Simulation summary

Within PBEsol, NiCu (space group P-6m2) is found to have an electronic density of states at the Fermi level N(E_F) of 0.772 states/eV per atom, an average Fermi velocity of 3.787 10⁵ m/s and a ΔE relative to the CuPt-type structure of 14.16 meV atom⁻¹.

Within revPBE, MgTi2S2Se2 (space group C2/m) is found to have an electronic density of states at the Fermi level N(E_F) of 0.629 states/eV per atom.

Within r²SCAN, PtNi2GaAl2 (space group Cmmm) is found to have an electronic density of states at the Fermi level N(E_F) of 0.362 states/eV per atom.

NiS (space group Fm-3m) was studied in revPBE, where its electronic density of states at the Fermi level N(E_F) equals 0.731 states/eV per atom and its average Fermi velocity equals 6.356 10⁵ m/s.

BaCaTiNbO6 (space group P4mm) was studied in PBE, where its electronic density of states at the Fermi level N(E_F) equals 0.221 states/eV per atom.

VWO5 (space group I4mm) (at 3 GPa) was studied in PBE, where its electronic density of states at the Fermi level N(E_F) equals 0.314 states/eV per atom and its spin polarisation of the electronic states near the Fermi level equals 5.72 %.

Within r²SCAN, Ge2ZnH6 (space group I4/mmm) is found to have an electronic density of states at the Fermi level N(E_F) of 0.114 states/eV per atom.

Within PBE, BaAg2As2 (space group I4/mmm) is found to have an electronic density of states at the Fermi level N(E_F) of 0.437 states/eV per atom.

Within PBEsol, WMoO4 (space group Cmmm) is found to have an electronic density of states at the Fermi level N(E_F) of 0.297 states/eV per atom.

Within PBE, Nb2AlNi (space group Pmm2) (under an applied pressure of 8 GPa) is found to have an electronic density of states at the Fermi level N(E_F) of 0.930 states/eV per atom and an average Fermi velocity of 2.726 10⁵ m/s.

Rb2TaCl6 (space group Fm-3m) was studied in PBEsol, where its electronic density of states at the Fermi level N(E_F) equals 1.318 states/eV per atom, its G_H equals 8.21 GPa, its E_VRH equals 20.68 GPa, its single-crystal elastic constant C11 equals 21.99 GPa, its single-crystal elastic constant C12 equals 10.53 GPa and its single-crystal elastic constant C44 equals 10.44 GPa.

Ba2TiRuO6 (space group Fm-3m) (input structure in space group I4/m) was studied in PBEsol, where its electronic density of states at the Fermi level N(E_F) equals 0.231 states/eV per atom.

C54 TiSi2 (space group Fddd) ((010) biaxial strain, ε = -2.4%) was studied in PBEsol, where its electronic density of states at the Fermi level N(E_F) equals 0.369 states/eV per atom and its mean in-plane normal stress in the tension-positive convention equals -12.82 GPa.

YGa2 (space group P6/mmm) was studied in PBEsol, where its electronic density of states at the Fermi level N(E_F) equals 0.411 states/eV per atom and its average Fermi velocity equals 6.559 10⁵ m/s.

ZnPbSeTe (space group P3m1) (in the ZnHgSeTe lattice) was studied in WC, where its electronic density of states at the Fermi level N(E_F) equals 0.051 states/eV per atom.

WSeTe (space group P3m1) (at 2 GPa) was studied in LDA, where its electronic density of states at the Fermi level N(E_F) equals 0.308 states/eV per atom and its average Fermi velocity equals 3.603 10⁵ m/s.

Within vdW-DF-cx, VNiCu (space group Imm2) (-1.5% uniaxial strain parallel to [001]) (remark: doubtful: the k-mesh, or the interpolation on it, may be too coarse) is found to have an electronic density of states at the Fermi level N(E_F) of 0.667 states/eV per atom.

Within PBEsol, WC-type NbN is found to have an electronic density of states at the Fermi level N(E_F) of 0.115 states/eV per atom.

MgCuO2 (space group R-3m) was studied in PBE, where its electronic density of states at the Fermi level N(E_F) equals 0.907 states/eV per atom, its average Fermi velocity equals 1.316 10⁵ m/s, its spin polarisation of the electronic states near the Fermi level equals -100 % and its highest spin moment of any atom equals 0.585 μ_B.

TaNbN2 (space group P3m1) was studied in r²SCAN, where its electronic density of states at the Fermi level N(E_F) equals 0.235 states/eV per atom and its average Fermi velocity equals 3.229 10⁵ m/s.

Within WC, Pd (space group Fm-3m) is found to have an electronic density of states at the Fermi level N(E_F) of 2.434 states/eV per atom, an average Fermi velocity of 2.643 10⁵ m/s, a G_H of 56.40 GPa, an E_VRH of 155.3 GPa, a single-crystal elastic constant C11 of 249.7 GPa and a single-crystal elastic constant C12 of 191.2 GPa. As measured, it has a shear modulus of 43.6 GPa (fcc), a Young's modulus of 123 GPa (polycrystal, conventional grain size), a C11 of 227.1 GPa (single crystal, 300 K) and a C12 of 173 GPa (single crystal, 298 K).

WVO4 (space group Cmmm) was studied in r²SCAN, where its electronic density of states at the Fermi level N(E_F) equals 0.271 states/eV per atom, its spin polarisation of the electronic states near the Fermi level equals 70.87 % and its highest spin moment of any atom equals 1.761 μ_B.

Within r²SCAN, TiTa (space group Cmmm) ((010) biaxial strain, ε = +0.5%) is found to have an electronic density of states at the Fermi level N(E_F) of 1.707 states/eV per atom, an average Fermi velocity of 3.582 10⁵ m/s, a strain energy of 0.474 meV atom⁻¹ and a mean in-plane normal stress in the tension-positive convention of 0.959 GPa.

Within PBEsol, Si4Ge3C (space group P-43m) (-1.5% [111] uniaxial strain, lateral dimensions fixed) is found to have an electronic density of states at the Fermi level N(E_F) of 0.056 states/eV per atom.

CdIn (space group Cmmm) was studied in RPBE, where its electronic density of states at the Fermi level N(E_F) equals 0.435 states/eV per atom.

Within WC, Ca2TiCrO6 (space group P4/mmm) is found to have an electronic density of states at the Fermi level N(E_F) of 0.309 states/eV per atom, a spin polarisation of the electronic states near the Fermi level of 98.64 % and a highest spin moment of any atom of 1.763 μ_B.

WC-type HfN was studied in WC, where its electronic density of states at the Fermi level N(E_F) equals 0.857 states/eV per atom.

Within PBE, CdCo3O4 (space group Pm) (remark: not the ground state) is found to have an electronic density of states at the Fermi level N(E_F) of 0.188 states/eV per atom, a spin polarisation of the electronic states near the Fermi level of -87.36 % and a highest spin moment of any atom of 2.365 μ_B.

Within PBE, Al2PBi (space group R-3m) ((0001) biaxial strain, ε = +2.4%) is found to have an electronic density of states at the Fermi level N(E_F) of 0.415 states/eV per atom and an average Fermi velocity of 9.303 10⁵ m/s.

CoAg (space group R-3m) (under an applied pressure of 12 GPa) was studied in PBE, where its electronic density of states at the Fermi level N(E_F) equals 1.026 states/eV per atom, its average Fermi velocity equals 3.550 10⁵ m/s, its spin polarisation of the electronic states near the Fermi level equals -72.38 % and its highest spin moment of any atom equals 1.729 μ_B.

Ir4C (space group Pm-3m) was studied in LDA (VWN), where its electronic density of states at the Fermi level N(E_F) equals 1.239 states/eV per atom.

ScHf4AlN2 (space group P-6m2) was studied in PBE, where its electronic density of states at the Fermi level N(E_F) equals 0.550 states/eV per atom.